In2AlAsSb2 (space group P3m1) (+2% biaxial strain in the (0001) plane) was studied in DFT (r2SCAN), where its a-axis lattice constant equals 4.532 angstrom, its unit-cell parameter c equals 10.77 angstrom, its calculated density equals 4.986 g/cc, its ⟨d_NN⟩ equals 2.684 angstrom, its minimum distance from Al to its nearest neighbors equals 2.670 angstrom and its maximum distance from Al to its first-shell neighbors equals 2.739 angstrom. Within PET-MAD-S 1.6 (machine-learned potential), orthorhombic Ta2O5 (space group Pmmn) (-2% (100) biaxial strain) is found to have a strain energy per atom of 14.93 meV atom⁻¹ and an average in-plane stress (tensile positive) of -9.376 GPa. Within DFT-PBE, NiAs-type MnSe (-1% (0001) biaxial strain) is found to have a strain along the (0001) plane normal of 0.702 %. cubic CsLiWO4 (space group F-43m) was studied in SevenNet-l3i5 (machine-learned potential), where its mean atomic volume equals 22.9 Å³/atom. Ti9Nb (space group P-6m2) (at 20 GPa) was studied in DFT (r2SCAN), where its a-axis lattice constant equals 2.801 angstrom, its unit-cell parameter c equals 22.51 angstrom, its calculated density equals 5.687 g/cc, its ⟨d_NN⟩ equals 2.748 angstrom, its minimum distance from Nb to its nearest neighbors equals 2.801 angstrom and its maximum distance from Nb to its first-shell neighbors equals 2.865 angstrom. Within MACE-MPA-0 (machine-learned potential), monoclinic Na3WN3 (space group Cc) (+1% (010) biaxial strain) is found to have a strain energy per atom of -0.527 meV atom⁻¹ and an average in-plane stress (tensile positive) of -0.330 GPa. orthorhombic Na3FeO4 (space group Pmn21) (+0.8% (001) biaxial strain) was studied in DFT-PBE, where its net magnetic moment μ equals 0.38 μB/atom. Within LAK, monoclinic CaPbHfTiO6 (space group Pm) (3 GPa) (remark: doubtful: the cells may differ in a second way, such as a distortion that only some of them made, so their differences needn't come from the stated change) is found to have a hole effective mass m_h* harmonically averaged over directions of 1.099 m0. alpha-Sn (space group Fd-3m) was studied in DFT-PBE, where its ⟨d_NN⟩ equals 2.873 angstrom, its a-axis lattice constant equals 6.635 angstrom and its ⟨d⟩ from the Sn site to its 4 NNs equals 2.873 angstrom. When Sn (Fd-3m) is measured, a = 6.49 Å (293 K, semiconducting tin). Ti4IrNi3 (space group P4/mmm) was studied in MACE-MPA-0 (machine-learned potential), where its mean atomic volume equals 14.1 Å³/atom. Within MS2, Rh (5 GPa) is found to have a mean atomic volume of 13.4 Å³/atom. Experiment gives Rh (Fm-3m) at ambient pressure a volume of 13.75 Å³/atom (diffraction). Within DFT (r2SCAN), trigonal TiO2 (space group P3221) (+1.6% (0001) biaxial strain) is found to have a mean atomic volume of 20.0 Å³/atom. Measurements on unstrained TiO2 (P42/mnm) find a volume of 10.40 Å³/atom (diffraction).